Computed values

Q: What does HSE06+D3(BJ) give for LiH4PCO3 in P21/c (-1.2% uniaxial strain along [010])?
A: The computed smallest direct gap is 7.895 eV, the hole mass (harmonic mean over directions) is 4.045 m_e, the energy relative to the unstrained cell is 0.194 meV/atom and the uniaxial stress, positive in tension is -0.530 GPa.

Task: estimate the r2SCAN meta-GGA result for ordered MnS₀.₅Te₀.₅ in I4̄2d, tetragonal (remark: not the ground state).
Answer: bulk modulus 53 GPa

Task: estimate the DFT (PBEsol) result for Pt₃Pb₇ in Im3̄m, cubic.
Answer: volume 24.7 Å³ per atom

Q: What does DFT (PBEsol) give for La₃Pd₄Cu₄ in Immm, orthorhombic (+1.5% uniaxial strain along [100], other dimensions held)?
A: The density of states within about 0.4 eV of the Fermi level is 0.457 states/eV per atom, the energy relative to the unstrained cell is 2.007 meV/atom and the uniaxial stress, positive in tension is 2.276 GPa.

Task: estimate the AM05 result for Mg₂ZrSnO₆ in R3, rhombohedral.
Answer: volume 11.6 Å³ per atom

Task: estimate the DFT-LDA result for Al₃NbMo₄ in P4/mmm, tetragonal.
Answer: computed band gap 0.00 eV

Task: estimate the HSE06 hybrid DFT result for zinc-blende Si₀.₅Sn₀.₅.
Answer: volume 27.1 Å³ per atom

Q: What does PET-OMat-S (machine-learned potential) give for Ba₃LaAg₄ in P4/mmm, tetragonal?
A: The energy of formation is -0.24 eV per atom.

Task: estimate the r2SCAN meta-GGA result for SrMg₃PbN₄ in Cm, monoclinic (-1.5% uniaxial strain along [001]).
Answer: lattice constant a 12.01 Å, lattice constant b 3.511 Å, lattice constant c 8.466 Å, density 5.388 g/cm³, mean distance to the nearest neighbour 2.143 Å and shortest distance from N to its first shell of neighbours 2.018 Å

Q: What does HSE06 hybrid DFT give for Cs2InBiBr6 in Fm-3m?
A: The computed smallest direct gap is 1.346 eV and the hole mass (harmonic mean over directions) is 0.111 m_e.

Task: estimate the HSE06+D3 result for CSe2 in P42/mnm (at 4 GPa).
Answer: computed band gap 1.99 eV

Task: estimate the DFT (PBEsol) result for TaRhCoZn in F4̄3m, cubic (+3.6% biaxial strain in the (110) plane).
Answer: volume 13.9 Å³ per atom

Task: estimate the HSE06 hybrid DFT result for Ag3AsS4 in I-42m.
Answer: computed smallest direct gap 1.559 eV

Task: estimate the DFT (PBEsol) result for Ag₄In₃ in I4/mmm, tetragonal (at 5 GPa) (remark: doubtful).
Answer: density of states within about 0.2 eV of the Fermi level 0.261 states/eV per atom

Task: estimate the PBEsol+DMFT result for Co₂Sb₃ in R3̄c, rhombohedral.
Answer: largest lasting moment of a d shell in the paramagnet 0.152 μB, largest instantaneous moment of a d shell 1.338 μB and mass enhancement of the quasiparticles 1.259

Task: estimate the MACE-MPA-0 (machine-learned potential) result for La₂HfRh₄Ge₃ in P4̄m2, tetragonal.
Answer: lowest optical phonon at the zone centre (negative if imaginary) 46.68 cm⁻¹

Task: estimate the PET-OMat-S (machine-learned potential) result for CdZn₆Se₇ in R3m, rhombohedral (+0.75% biaxial strain in the (0001) plane).
Answer: volume 24.7 Å³ per atom

Task: estimate the r2SCAN meta-GGA result for HfCdGa₂ in P4/mmm, tetragonal.
Answer: elastic Debye temperature 286.6 K

Task: estimate the r2SCAN meta-GGA result for TiNb₂TaC₄ in P2/m, monoclinic (+1.2% shear strain between [100] and [010]).
Answer: density of states within about 0.2 eV of the Fermi level 0.323 states/eV per atom, energy relative to the unstrained cell 1.020 meV/atom and shear stress 2.543 GPa

Q: What does MACE-MPA-0 (machine-learned potential) give for ScNb₃Co₈ in R3m, rhombohedral (remark: without LO-TO splitting)?
A: The top optical phonon is 302 cm⁻¹.

Q: What does r2SCAN50 give for 3R-moly disulfide in R3m, rhombohedral (+3% shear strain between [1-100] and [0001])?
A: The computed band gap is 3.63 eV.

Task: estimate the MACE-MPA-0 (machine-learned potential) result for Hg2SeTe in P-4m2 (P-4m2 order with 33% unlike pairs).
Answer: volume 34.0 Å³ per atom

In experiments on unstrained Nb3Si (A15, Pm-3n), a = 5.12 Å (metastable, made by explosive compression). In experiments on unstrained Nb3Si (Ni3P type), the density is 7.3 g/cm³.
Q: What does r2SCAN meta-GGA give for Cr3Si-type Nb₃Si (-1.2% biaxial strain in the (111) plane)?
A: The lattice constant a is 5.075 Å, the density is 7.798 g/cm³, the mean distance to the nearest neighbour is 2.610 Å, the shortest distance from Nb to its first shell of neighbours is 2.538 Å, the longest distance from Nb to its first shell of neighbours is 3.157 Å and the strain normal to the (111) plane is 1.204 %.

Task: estimate the DFT (PBEsol) result for Rh₇Ag in Fm3̄m, cubic (-2.4% biaxial strain in the (001) plane).
Answer: density of states within about 0.2 eV of the Fermi level 1.509 states/eV per atom, energy relative to the unstrained cell 19.96 meV/atom and mean in-plane stress, positive in tension -9.873 GPa

Experimentally, Ca3WO6 (P21/c) at ambient pressure has a volume of 12.91 Å³/atom (diffraction).
Task: estimate the DFT-LDA result for tricalcium tungstate in Fm3̄m, cubic (at 3 GPa).
Answer: volume 12.8 Å³ per atom

Task: estimate the DFT (PBEsol) result for hexagonal delafossite YCuO₂ (-4.5% biaxial strain in the (0001) plane, other dimensions held).
Answer: onset of strong absorption (10 per μm) 2.867 eV, reflectance at 589 nm 19.49 %, refractive index at 589 nm 2.581, extinction coefficient at 589 nm 0.000, refractive index at 193 nm 2.107 and extinction coefficient at 193 nm 0.927

Q: What does DFT (PBEsol) give for TiPt₃Cu₂ in Cmmm, orthorhombic?
A: The lowest optical phonon at the zone centre (negative if imaginary) is 88.53 cm⁻¹.

Q: What does HSE06 hybrid DFT give for CuBiO2 in P63/mmc?
A: The energy of formation is -0.84 eV per atom.

Task: estimate the PET-OMat-S (machine-learned potential) result for CoRh6Pd in P4/mmm.
Answer: elastic Debye temperature 425.6 K

Q: What does DFT (PBEsol) give for La2Ni17 in R-3m?
A: The density is 8.935 g/cm³, the mean distance to the nearest neighbour is 2.418 Å, the lattice constant a is 8.274 Å, the lattice constant c is 12.00 Å and the mean distance from the Ni site to its first shell of neighbours is 2.477 Å.

Q: What does HSE06 hybrid DFT give for Mg₂InSbO₆ in R3, rhombohedral (+1% uniaxial strain along [0001])?
A: The volume is 11.2 Å³ per atom.

In the lab, ZnSe (F-43m) shows an electron mass of 0.14 m_e (298 K).
Task: estimate the DFT-LDA result for ZnSe in P42/mnm.
Answer: mean electron mass 0.10 electron masses